At the HSE06 level, the point defect P_As in trigonal Sn2As2Te5 (space group P-3m1, trigonal) (7.14% P) (remark: doubtful: the k-mesh, or the interpolation on it, may be too coarse) shows a theoretical largest energy gap near the Fermi level of 0.390 eV and a theoretical energy of the lowest unoccupied state relative to the highest occupied state of 0.390 eV.

Measurements on CuNbO3 (C2/m) find a band gap of 1.89 eV (powder, diffuse reflectance). At the PBEsol level, triclinic CuNbO3 (space group P-1, triclinic) shows a theoretical largest energy gap near the Fermi level of 1.246 eV and a theoretical energy of the lowest unoccupied state relative to the highest occupied state of 1.246 eV.

As measured, undoped MgTe (β, wurtzite, P63mc) has a band gap of 3.49 eV (direct). According to HSE06, the point defect Se_Mg in wurtzite magnesium telluride (1 in 18) has a theoretical largest energy gap near the Fermi level of 1.955 eV and a theoretical energy of the lowest unoccupied state relative to the highest occupied state of 1.955 eV.

According to AM05, the neutral point defect V_Se in rhombohedral CdZn5S3Se3 (space group R3, rhombohedral) (24-atom cell) has a theoretical largest energy gap near the Fermi level of 1.291 eV and a theoretical energy of the lowest unoccupied state relative to the highest occupied state of 1.291 eV.

At the M06-SX level, the point defect S_O (site 4 of 4) in monoclinic Ti3VO8 (space group P2/m, monoclinic) (1 in 32) shows a theoretical largest energy gap near the Fermi level of 2.673 eV, a theoretical energy of the lowest unoccupied state relative to the highest occupied state of 2.673 eV, a net spin magnetisation per cell of 4 μ_B and a largest single-site spin moment (m_max) of 1.056 μ_B.

At the HISS level, the point defect K_Sr in monoclinic SrBi2O4 (space group C2/m, monoclinic) (1 in 4) shows a theoretical largest energy gap near the Fermi level of 2.427 eV, a theoretical energy of the lowest unoccupied state relative to the highest occupied state of 1.649 eV, a net spin magnetisation per cell of 1 μ_B and a largest single-site spin moment (m_max) of 0.413 μ_B.

At the MGGAC level, Hg substituting for Tl in TlGaF6 (space group R-3) (1 in 4) shows a theoretical largest energy gap near the Fermi level of 3.197 eV and a theoretical energy of the lowest unoccupied state relative to the highest occupied state of 0.000 eV.

According to HSE06, monoclinic RbKSb2S4 (space group C2, monoclinic) has a theoretical largest energy gap near the Fermi level of 2.456 eV and a theoretical energy of the lowest unoccupied state relative to the highest occupied state of 2.456 eV.

According to r²SCAN+D4, a neutral S-on-Se antisite (site 3 of 3) in In3GaSe3S (space group R3m) (32-atom cell) has a theoretical largest energy gap near the Fermi level of 0.925 eV and a theoretical energy of the lowest unoccupied state relative to the highest occupied state of 0.925 eV.

When TiS2 (P-3m1) is measured, the band gap is 0.3 eV (give or take 0.1, an indirect gap, at an unstated temperature, by angle-resolved photoemission, on a nearly stoichiometric sample). At the HSE06+D3(BJ) level, the point defect Rh_Ti in 1T-titanium(IV) sulfide (1 in 9) shows a theoretical largest energy gap near the Fermi level of 0.661 eV and a theoretical energy of the lowest unoccupied state relative to the highest occupied state of 0.000 eV.

According to LDA, a neutral Se vacancy (site 3 of 4) in Cd4HgSSe4 (space group Imm2) (30-atom cell) has a theoretical largest energy gap near the Fermi level of 0.875 eV and a theoretical energy of the lowest unoccupied state relative to the highest occupied state of 0.875 eV.

At the RS-DDH level, the neutral point defect Ga_As in orthorhombic GaAl3P3As (space group Amm2, orthorhombic) (32-atom cell) (remark: doubtful: the moment doesn't fit the electron count, so bands are partly filled on this k-mesh) shows a theoretical largest energy gap near the Fermi level of 0.432 eV, a theoretical energy of the lowest unoccupied state relative to the highest occupied state of 0.000 eV, a net spin magnetisation per cell of 1 μ_B and a largest single-site spin moment (m_max) of 0.186 μ_B.

According to HSE06, orthorhombic tin tetraborate (SnB4O7) (space group Pmn21, orthorhombic) has a theoretical largest energy gap near the Fermi level of 4.791 eV and a theoretical energy of the lowest unoccupied state relative to the highest occupied state of 4.791 eV.

According to HISS, the neutral point defect V_O (site 3 of 4) in orthorhombic CaPbTi2O6 (space group Amm2, orthorhombic) (30-atom cell) has a theoretical largest energy gap near the Fermi level of 2.324 eV and a theoretical energy of the lowest unoccupied state relative to the highest occupied state of 2.009 eV.

According to HSE06, the point defect B_Ga (next to 4 As) in orthorhombic In3Ga2P2As3 (space group Imm2, orthorhombic) (1 in 6) has a theoretical largest energy gap near the Fermi level of 0.964 eV and a theoretical energy of the lowest unoccupied state relative to the highest occupied state of 0.964 eV.

According to HSE06, the point defect Hf_La in trigonal NaCaLaF6 (space group P3, trigonal) (1 in 6) (remark: doubtful: the cell isn't fully relaxed) has a theoretical largest energy gap near the Fermi level of 8.030 eV, a theoretical energy of the lowest unoccupied state relative to the highest occupied state of 1.412 eV, a net spin magnetisation per cell of 1 μ_B and a largest single-site spin moment (m_max) of 0.245 μ_B.

According to HSE06, a 2D sheet of Hf2TiSe6 has a theoretical largest energy gap near the Fermi level of 0.952 eV and a theoretical energy of the lowest unoccupied state relative to the highest occupied state of 0.952 eV.

According to HISS, Rh substituting for Sc in ScAlO3 perovskite (space group Pnma) (1 in 8) has a theoretical largest energy gap near the Fermi level of 5.165 eV and a theoretical energy of the lowest unoccupied state relative to the highest occupied state of 5.165 eV.

In the lab, undoped LaVO4 (monoclinic monazite, P21/c) shows a band gap of 3.5 eV (powder). According to LDA, Pt substituting for V in tetragonal LaVO4 (space group I41/amd) (25% Pt) (remark: doubtful) has a theoretical largest energy gap near the Fermi level of 0.717 eV.

According to HSE06, Tl3BS3 (space group P21/m) has a theoretical largest energy gap near the Fermi level of 1.559 eV and a theoretical energy of the lowest unoccupied state relative to the highest occupied state of 1.559 eV.

At the BEEF-vdW level, the point defect In_Zn in monoclinic Cd3ZnS3Se (space group Cm, monoclinic) (1 in 4) shows a theoretical largest energy gap near the Fermi level of 0.809 eV and a theoretical energy of the lowest unoccupied state relative to the highest occupied state of 0.000 eV.

At the DSH level, the neutral point defect V_Ge in monoclinic SnGeSe3 (space group P21/c, monoclinic) (40-atom cell) shows a theoretical largest energy gap near the Fermi level of 1.262 eV and a theoretical energy of the lowest unoccupied state relative to the highest occupied state of 1.262 eV.

According to PBEsol, a neutral Cu vacancy in CuIn2Se3Cl (space group P1) (35-atom cell) has a theoretical largest energy gap near the Fermi level of 0.735 eV and a theoretical energy of the lowest unoccupied state relative to the highest occupied state of 0.000 eV.

At the HSE06 level, monoclinic Rb2Zn2OS2 (space group C2/m, monoclinic) shows a theoretical largest energy gap near the Fermi level of 3.596 eV and a theoretical energy of the lowest unoccupied state relative to the highest occupied state of 3.596 eV.